Computed values

PET-OMat-S+D3(BJ) (machine-learned potential) run on orthorhombic perovskite BaPbO₃, -0.5% uniaxial strain parallel to [100] finished: V/N = 16 Å³ per atom [expt.: unstrained BaPbO3 (Imma): volume 15.44 Å³/atom (diffraction)]
PBE run on InGaSeTe (Ima2), -0.75% biaxial strain in the (001) plane finished: longest Te–neighbour distance in the first coordination sphere = 2.678 angstrom, strain perpendicular to the (001) plane = 0.679 %
PET-OMat-S+D3(BJ) (machine-learned potential) run on VSnS4 (P3m1), -1% biaxial strain in the (0001) plane finished: strain energy Es = 1.784 meV/atom, mean in-plane normal stress in the tension-positive convention = -1.444 GPa
LDA run on β-Sn₃N₄, (112̄0)-plane biaxial strain: +2% finished: strain energy Es = 7.828 meV/atom, mean in-plane normal stress in the tension-positive convention = 3.860 GPa
PBE run on Zr₂InS₃ (P3̄m1), at p = 1.5 GPa finished: density of electronic states g(E) within roughly 0.2 eV on either side of the Fermi level = 0.465 states/eV per atom
LAK run on ordered Si₀.₅Ge₀.₅ (P3m1), at p = 2 GPa finished: V/N = 22 Å³ per atom
PBEsol run on rock-salt SnTe (Fm3̄m) finished: V/N = 31 Å³ per atom [expt.: volume 31.11 Å³/atom (diffraction)]
PBE run on CaIrO₃ (I4/mcm) finished: V/N = 12 Å³ per atom [expt.: CaIrO3 (Cmcm): volume 11.31 Å³/atom (293 K, diffraction)]
LDA run on ordered Hf₀.₅Zr₀.₅Se₂, two-dimensional (2D) nanosheet, ε = +3% along the shortest lattice translation, zero transverse strain finished: valence band maximum below the vacuum level = 5.7 eV
LDA run on Co₂ZrSi₂ (I4/mmm), -1.5% uniaxial strain parallel to [110] finished: density of electronic states g(E) within roughly 0.2 eV on either side of the Fermi level = 0.481 states/eV per atom, strain energy Es = 3.035 meV/atom, tension-positive uniaxial stress = -5.434 GPa
PBE run on Sn₂ZrPbO₆ (Fm3̄m) finished: computed direct gap Eg,dir = 1.818 eV
WC run on SrZrO₃ (Cmcm) (remark: doubtful: it includes the strain energy of another functional's geometry) finished: E_f = -3.5 eV per atom [expt.: SrZrO3 (Pnma): formation enthalpy -422.6 kcal/mol (298 K)]
LDA run on Pb₃GeSe₄ (P4/mmm) finished: E_f = -0.4 eV per atom
PBE run on AgHF₂ (R3̄m) finished: E_f = -1.3 eV per atom
PBE run on CdZnO2 (P3m1) (remark: doubtful: the gap is so narrow that the bands may be crossed or inverted) finished: computed direct gap Eg,dir = 0.068 eV
LDA run on Sn₈C₇Ge (P3m1), (0001)-plane biaxial strain: +0.8% finished: density of electronic states g(E) within roughly 0.4 eV on either side of the Fermi level = 0.131 states/eV per atom